Computed values

Ge2SiN4 in P21/m by DFT-LDA -> volume 11.5 Å³/atom
ZrAs2 in Pnma, [100], [010] shear strain component = +2.25% by vdW-DF2 -> density of states within about 0.4 eV of the Fermi level 0.211 states/eV per atom, energy relative to the unstrained cell 2.359 meV/atom, shear stress 1.516 GPa
FeNa2O4 in Cmcm, biaxially strained by -1.6% in the (001) plane by r²SCAN -> net magnetic moment 0.29 μB/atom
Hg3Zn2SeTe4 in Imm2 by PET-MAD-S 1.6 (machine-learned potential) -> formation energy -0.37 eV/atom
FePd in Pm-3m by GGA-PBEsol (remark: not the ground state) -> density of states within about 0.2 eV of the Fermi level 1.424 states/eV per atom, mean Fermi velocity 2.852 10⁵ m/s, spin polarisation near the Fermi level -84.23 %, largest spin moment on one atom 2.975 μB; vs measured: FePd (CuAuI type, P4/mmm): ordered moment = 2.85 μB (for Fe)
Ti3WC4 in R-3m by GGA-PBEsol -> computed band gap 0.00 eV
Pb2SbVO6 in Amm2, -1% [010] uniaxial strain by GGA-PBEsol -> net magnetic moment 0.15 μB/atom
Ge2Sn in P-3m1 by DFT-LDA -> density of states within about 0.2 eV of the Fermi level 0.153 states/eV per atom
trigonal Te in P3121, under an applied pressure of 3 GPa by vdW-DF-C09 -> volume 30.4 Å³/atom; vs measured: Te (P3121) at ambient pressure: volume = 33.94 Å³/atom (diffraction)
hexagonal-diamond Ge in P63/mmc, +0.5% [11-20] uniaxial strain by GGA-PBEsol (remark: without LO-TO splitting) -> highest zone-center phonon frequency 288 cm-1; vs measured: unstrained Ge (4-layer polytype, P63/mmc): highest zone-centre phonon = 299 cm⁻¹ (powder, Raman)
WVO5 in Pmc21 by GGA-PBEsol -> density of states within about 0.4 eV of the Fermi level 0.329 states/eV per atom
Al3Ga4As7 in Cm, biaxially strained by -1.2% in the (100) plane by MACE-MPA-0 (machine-learned potential) -> energy relative to the unstrained cell 3.192 meV/atom, mean in-plane stress, positive in tension -1.837 GPa
GeSi2N4 in R3m, -1.5% uniaxial strain along [0001] by GGA-PBE -> lowest optical phonon at the zone centre (negative if imaginary) 214.8 cm⁻¹, mean electronic relative permittivity 5.774
Nb2PbCaO6 in P4/mmm by DFT-LDA -> density of states within about 0.2 eV of the Fermi level 0.324 states/eV per atom
AlNi2 in P-3m1 by GGA-PBE -> density of states within about 0.2 eV of the Fermi level 0.529 states/eV per atom
Lu2MgSe4 in Fd-3m by PBE0 -> computed smallest direct gap 3.063 eV
Pd10YNa in P6/mmm by GGA-PBEsol -> density of states within about 0.4 eV of the Fermi level 0.823 states/eV per atom
Al8Cu4Th in I4/mmm by GGA-PBEsol -> density of states within about 0.4 eV of the Fermi level 0.398 states/eV per atom, shear modulus (Hill average) 55.35 GPa, Young's modulus (Hill average) 142.6 GPa, elastic constant C11 198.4 GPa, elastic constant C12 70.19 GPa, elastic constant C13 73.73 GPa
CdSnS2 in P4mm by DFT-LDA -> volume 22.6 Å³/atom
Ti7ZrN4 in Cm by PET-OMat-S (machine-learned potential) -> formation energy -1.33 eV/atom
InSc2N3 in C2/m by SevenNet-0 (machine-learned potential) -> volume 12.0 Å³/atom
Co2PBr in P-6m2, biaxially strained by -1.5% in the (0001) plane by GGA-PBE -> volume 14.2 Å³/atom
Mn2CdMgO4 in Pm by GGA-PBEsol -> formation energy -1.54 eV/atom
Pb5CoY in P4/mmm by PET-OMat-S (machine-learned potential) -> volume 26.8 Å³/atom
AlPtCoTi in Pmmm, biaxially strained by -1.6% in the (001) plane by GGA-PBE -> longest distance from Ti to its first shell of neighbours 2.897 Å, strain normal to the (001) plane 1.547 %
CuBiSrS3 in Cmcm by GGA-PBE -> computed smallest direct gap 1.678 eV
MnMoWB2 in Cmmm, biaxially strained by -0.75% in the (001) plane by GGA-PBEsol -> density of states within about 0.2 eV of the Fermi level 0.509 states/eV per atom, spin polarisation near the Fermi level 12.88 %, largest spin moment on one atom 1.786 μB, energy relative to the unstrained cell 1.978 meV/atom, mean in-plane stress, positive in tension -4.042 GPa
CaSrLi8B4O12 in P2/m by HSE06@PBE (remark: doubtful: the step to a band edge, which was taken from another method's bands, may not hold here) -> computed band gap 6.25 eV
Al5CuCo in Cm by SevenNet-l3i5 (machine-learned potential) (remark: without LO-TO splitting) -> highest zone-center phonon frequency 385 cm-1
AlCuMo3Nb3 in Pmm2 by PET-OMat-S (machine-learned potential) -> lowest optical phonon at the zone centre (negative if imaginary) 69.31 cm⁻¹
Ga7P4As2Sb in R3m, +1.5% [0001] uniaxial strain by GGA-PBE -> mean transverse strain -0.256 %
Li4C2PN3 in Amm2 by GGA-PBEsol -> volume 14.4 Å³/atom